First-principles data

## Ag4Sc in I4/m
DFT-r2SCAN results
density of states within about 0.2 eV of the Fermi level: 0.340 states/eV per atom
Drude plasma energy (mean over directions): 4.448 eV
Drude plasma energy (in the basal plane): 4.420 eV
Drude plasma energy (along c): 4.503 eV
resistivity times mean free path, ρλ (mean over directions): 15.82 10⁻¹⁶ Ω m²
resistivity times mean free path, ρλ (in the basal plane): 16.15 10⁻¹⁶ Ω m²

## ZnN in F-43m
DFT (LDA) results
density of states within about 0.2 eV of the Fermi level: 0.717 states/eV per atom
mean Fermi velocity: 4.830 10⁵ m/s

## Ba2IrZnO6 in Fm-3m, no. 225, ε_biax = +2% in the (001) plane
DFT (LDA) results
remark: not the ground state
theoretical band gap: 0.00 eV

## BaCu2O2 in I41/amd, no. 141, +2.25% shear deformation between [001] and [100]
rigid-ion Morse (force field) results
remark: doubtful: it relaxed to a cell whose proportions differ from the given one's by over 8%
energy relative to the unstrained cell: 0.380 meV/atom
shear stress: 0.336 GPa

## Y2BiO2 in I4/mmm, no. 139
DFT (LDA) results
volume: 19.0 Å³/atom

## BaMnSnSb in Cmcm, no. 63
MACE-MPA-0 (machine-learned potential) results
volume: 29.1 Å³/atom

## ZrIrZnIn in F-43m, no. 216, uniaxial strain ε = +2% along [110]
optB88-vdW results
theoretical band gap: 0.00 eV

## HfS in P63/mmc, no. 194
rSCAN results
volume: 16.9 Å³/atom

## LiNbPtCd in F-43m, no. 216
LC-ωPBE results
theoretical band gap: 5.08 eV

## NbPt3 in Pm-3m, no. 221, ε_biax = +1% in the (001) plane
r2SCAN+SOC results
volume: 15.8 Å³/atom
expt.: unstrained NbPt3 (P21/m): volume 15.35 Å³/atom (diffraction)

## SrCaIr2Fe2Si4 in C222, no. 21, same cell size and shape as SrCaIr2Fe2Ge4
DFT-r2SCAN results
lowest optical phonon at the zone centre (negative if imaginary): 99.51 cm⁻¹

## CdBeZn2S4 in P3m1, +6.75% shear strain between [1-100] and [0001]
DFT-HSE06 results
theoretical smallest direct gap: 2.913 eV

## Ti2Pt2GeSi in R3m, no. 160, ε_biax = -3% in the (0001) plane, all other strains zero
DFT-PBEsol results
remark: doubtful
static dielectric constant: 22.2

## TiMoN in P4/nmm, on the lattice of HfMoN
SG4 results
density of states within about 0.2 eV of the Fermi level: 0.632 states/eV per atom

## BaPtWO6 in P312, no. 149
evGW@r2SCAN results
theoretical smallest direct gap: 4.025 eV

## Ca2SnP2 in Cmc21, no. 36
PBEsol+SOC results
remark: doubtful: it includes the strain energy of another functional's geometry
formation energy: -0.82 eV/atom